Simulation summary

SnBa4Br10 (I4/m) | HSE06 | volume 37.0 Å³/atom
C8H18N2O4 (C2/m), under 4 GPa pressure | rVV10 | volume 6.9 Å³/atom [lab value: C8H18N2O4 (C2/m) at ambient pressure: volume = 8.38 Å³/atom (298 K, diffraction)]
hydrogen bromide phase III, under biaxial strain of -2.4% in the (001) plane | MACE-MPA-0+D3(BJ) (machine-learned potential) | volume 23.2 Å³/atom [lab value: unstrained HBr (Cmc21): volume = 23.36 Å³/atom (diffraction)]
naphthalene (P21/c), under 0.5 GPa pressure | rVV10 | volume 8.9 Å³/atom [lab value: C10H8 (P21/c) at ambient pressure: volume = 9.51 Å³/atom (293 K, diffraction)]